DFT results

Ta4Ni3 (space group P6/mmm) was studied in r2SCAN, where its cell volume per atom equals 15 Å³/atom. Within rVV10, C22H14N2 (space group P21/c, no. 14) (under an applied pressure of 3 GPa) is found to have a cell volume per atom of 8 Å³/atom. Measurements on C22H14N2 (P21/c) at ambient pressure find a volume of 9.59 Å³/atom (293 K, diffraction). PtPdFeMg (space group Pmma, no. 51) (Pmma ordering, 75% unlike pairs) was studied in r2SCAN, where its cell volume per atom equals 15 Å³/atom. Within rev-vdW-DF2, P8S9 (space group R-3m, no. 166) is found to have a cell volume per atom of 18 Å³/atom. GaInRb2As2O (space group Cm, no. 8) was studied in PET-OMAD-S+D3(BJ) (machine-learned potential), where its cell volume per atom equals 24 Å³/atom. Within r2SCAN, K3SbO4 (space group P-43n, no. 218) is found to have a cell volume per atom of 21 Å³/atom. Within PBEsol, PdPtCo2 (space group P4/mmm, no. 123) (FM state) is found to have a cell volume per atom of 13 Å³/atom. MnFeAu4Pd3 (space group P1) was studied in PET-OMat-S (machine-learned potential), where its cell volume per atom equals 16 Å³/atom.